Within PET-OMat-S+D3(BJ) (machine-learned potential), LiAl5S8 (F-43m) is found to have a formation energy of -1.26 eV atom⁻¹.
Within SCAN, AgAl3Sn (Cm) is found to have a density of states within about 0.2 eV of the Fermi energy of 0.378 states/eV per atom.
When unstrained F6K2Si (Fm-3m) is measured, the optical gap is 9.6 eV (powder, 7.3 K, exciton peak in synchrotron VUV luminescence excitation spectrum). cubic F6K2Si ((001) biaxial strain, ε∥ = +3%, ε⊥ = 0) was studied in B3LYP, where its computed Eg (direct) equals 9.251 eV.
Within revPBE, TiAl3-type Pd3V ((001) biaxial strain, ε∥ = +2.4%, ε⊥ = 0) is found to have a total magnetic moment per atom of 0.24 μB per atom.
Within MACE-MPA-0 (machine-learned potential), Mn6RuPtN2 (P4/mmm) is found to have a formation energy of -0.30 eV atom⁻¹.
Al3In3N4P2 (Cm) was studied in PBEsol, where its cell volume per atom equals 15.5 Å³ per atom.
Within PBEsol, Ir3ReRu4 (P3m1) is found to have a density of states within about 0.2 eV of the Fermi energy of 0.756 states/eV per atom.
Pt2Si (I4/mmm) (+2.4% uniaxial strain along [100]) was studied in CHGNet 0.3.0 (machine-learned potential) (remark: without LO-TO splitting), where its highest-frequency Γ mode without LO–TO splitting equals 207 cm⁻¹.
When F2Fe (amorphous) is measured, the saturation moment per atom is 1.3 μB (film, approximate; saturated at high field, below 21 K, magnetization). rutile F2Fe was studied in revPBE, where its total magnetic moment per atom equals 0.00 μB per atom.
Sc2Se2Te (R3m) was studied in optB88-vdW, where its formation energy equals -1.61 eV atom⁻¹.
In experiments on MgS (Fm-3m), the volume is 17.61 Å³/atom (diffraction). Within r2SCAN+D3(BJ)-ATM, B4 MgS is found to have a cell volume per atom of 22.4 Å³ per atom.
Within r2SCAN, Al3C4Ta2 (P63/mmc) is found to have a ρ of 8.130 g/cc, an average nearest-neighbour interatomic distance of 2.051 Å, a lattice constant a of 3.282 Å, a unit-cell edge length c of 21.49 Å and a Ta-site bond length averaged over the 6 nearest neighbours of 2.326 Å.
Within PBE, AlGa2NP2 (Imm2) (P = 10 GPa) is found to have a wavenumber of the lowest-lying optical phonon at the Brillouin zone centre (negative if imaginary) of 81.98 cm⁻¹.
Experimentally, TeZn (F-43m) has a volume of 28.22 Å³/atom (diffraction). Within Stillinger-Weber (force field), TeZn (P63mc) is found to have a cell volume per atom of 28.4 Å³ per atom.
GePb2S3 (P-3m1) was studied in PBEsol, where its cell volume per atom equals 23.3 Å³ per atom.
AlCoFeNi (P4mm) was studied in PBEsol, where its density of states within about 0.2 eV of the Fermi energy equals 0.917 states/eV per atom, its mean Fermi velocity ⟨vF⟩ equals 2.302 10⁵ m/s, its spin polarisation in the vicinity of the Fermi level equals -59.81 % and its largest atomic spin magnetic moment equals 2.752 Bohr magnetons.
Within PBEsol, ordered Ta0.5Nb0.5C (Pmm2) is found to have a cell volume per atom of 11.3 Å³ per atom.
Within mBJ, AlFe2LaO6 (R3) is found to have a largest atomic spin magnetic moment of 3.991 Bohr magnetons.
GaIn2N4Sc (Cmmm) was studied in PBE, where its cell volume per atom equals 11.9 Å³ per atom.
Within MS2, a 2D sheet of SSeTi (remark: doubtful) is found to have a work function of 5.40 eV.
ordered Ge0.75Si0.25 (P3m1) ((0001) biaxial strain, ε∥ = +1.5%, ε⊥ = 0) was studied in PBEsol, where its wavenumber of the lowest-lying optical phonon at the Brillouin zone centre (negative if imaginary) equals 49.88 cm⁻¹.
C4Hf5Si2Ta (P-3m1) was studied in PBE+SOC, where its density of states within about 0.4 eV of the Fermi energy equals 0.260 states/eV per atom.
Within Stillinger-Weber (force field), Hg2SeTe (P3m1) (on the lattice of Cd2SeTe) is found to have a Hill shear modulus of 16.02 GPa, a Young's modulus (Voigt–Reuss–Hill average) of 43.12 GPa, an elastic stiffness constant C11 of 68.97 GPa, an elastic stiffness constant C12 of 37.25 GPa, an elastic stiffness constant C13 of 33.82 GPa and an elastic stiffness constant C33 of 73.38 GPa.
Na5RbS6 (Amm2) was studied in LDA, where its formation energy equals -0.91 eV atom⁻¹.